We ran r2SCAN+rVV10 on AgMgInI<sub>6</sub> (#146) and found that its formation energy is -0.74 eV/atom.
When SrRh2BP (P4/nmm) is calculated with DFT (r2SCAN), the formation energy is -0.85 eV/atom.
We ran r2SCAN+rVV10 on CsPO<sub>3</sub> (#62) and found that its formation energy is -2.48 eV/atom. When CsPO3 (P21/c) is measured, the formation enthalpy is -1241 kJ/mol (298.15 K, National Bureau of Standards evaluation).
When Cs3PdClF4 (Cmcm) is calculated with r2SCAN+rVV10, the formation energy is -2.37 eV/atom.
We ran DFT (r2SCAN) on SrTmPb (I4/mmm) and found that its formation energy is -0.64 eV/atom.
When NaSbI<sub>4</sub> (#12) is calculated with rev-vdW-DF2, the formation energy is -0.63 eV/atom.
We ran DFT (r2SCAN) on Ba<sub>2</sub>CaBr<sub>6</sub> (#189) and found that its formation energy is -2.44 eV/atom.
We ran DFT (r2SCAN) on YPt<sub>3</sub>H (#221) and found that its formation energy is -0.77 eV/atom.
When GaGe<sub>2</sub>As (#160) is calculated with r2SCAN+D4, the formation energy is -0.18 eV/atom.
When B2 HfRh is calculated with DFT (r2SCAN), the formation energy is -0.89 eV/atom. In the lab, HfRh (Pm-3m) shows a formation enthalpy of -191.6 kJ/mol, or -0.9929 eV/atom (experimental value quoted from Topor and Kleppa).
When SrHF (P4/nmm) is calculated with DFT (r2SCAN), the formation energy is -2.38 eV/atom.
When TiNb<sub>2</sub> (#69) is calculated with DFT (r2SCAN), the formation energy is 0.03 eV/atom.
We ran r2SCAN+rVV10 on K<sub>2</sub>AuScI<sub>6</sub> (#123) and found that its formation energy is -1.11 eV/atom.
We ran DFT (r2SCAN) on RbHgF<sub>3</sub> (#140) and found that its formation energy is -2.17 eV/atom.
We ran DFT (r2SCAN) on TbMnO3 (Cmcm) and found that its formation energy is -2.94 eV/atom.
We ran DFT (r2SCAN) on KLa<sub>2</sub>CuTeS<sub>3</sub> (#63) and found that its formation energy is -1.82 eV/atom.